Calculated properties

- Li<sub>2</sub>MgSi<sub>2</sub>O<sub>6</sub> in R-3: PET-OMAD-S (machine-learned potential) volume 9.9 Å^3/atom
- LaYSc<sub>2</sub>O<sub>6</sub> in P-6m2, +3% uniaxial deformation along [1-100]: PET-OMAD-S (machine-learned potential) volume 14.3 Å^3/atom
- Hf<sub>3</sub>Fe<sub>5</sub>B<sub>2</sub> in P4/mbm: DFT (PBE) volume 12.2 Å^3/atom
- carbon in Fd-3m, at 6 GPa: DFT (r2SCAN) volume 5.6 Å^3/atom [expt.: C (Fd-3m) at ambient pressure: volume = 5.67 Å³/atom (293 K, diffraction)]
- Ge5Si in P3m1, +1.5% biaxial strain in the (11-20) plane: DFT (PBE) volume 23.9 Å^3/atom
- CuAu-ordered GaInSb2 in P-4m2: SevenNet-0+D3(BJ) (machine-learned potential) volume 31.8 Å^3/atom
- SnSiGeC in R3m: DFT (PBE) volume 19.1 Å^3/atom
- RbYAg8 in C2/m: PET-OMAD-S (machine-learned potential) volume 21.5 Å^3/atom
- lime (calcium oxide), +3% isotropic strain within the (001) plane: DFT (PBE) volume 14.8 Å^3/atom [expt.: unstrained CaO (Fm-3m): volume = 13.92 Å³/atom (300 K, diffraction)]
- MoSn<sub>3</sub>S<sub>8</sub> in R-3m, +2.4% isotropic strain within the (0001) plane: PET-MAD-S 1.6 (machine-learned potential) volume 24.5 Å^3/atom
- CaZnO<sub>2</sub> in R-3m, R-3m site ordering, fraction of unlike pairs = 25%: rigid-ion Morse (force field) volume 11.3 Å^3/atom
- NaH in Fm-3m: PBE+D3(BJ) volume 13.3 Å^3/atom [expt.: volume = 14.53 Å³/atom (diffraction)]
- KScZr<sub>2</sub>O<sub>6</sub> in Amm2: PET-OMat-S (machine-learned potential) volume 14.4 Å^3/atom
- rutile tungsten dioxide in P4<sub>2</sub>/mnm: DFT (r2SCAN) volume 11.1 Å^3/atom [expt.: WO2 (P21/c): volume = 11.09 Å³/atom (diffraction)]
- MnFePdNi<sub>5</sub> in P4/mmm: DFT (PBEsol) volume 11.4 Å^3/atom
- CuSn<sub>2</sub>ZnO<sub>4</sub> in P4mm, at 2 GPa: rVV10 volume 14.6 Å^3/atom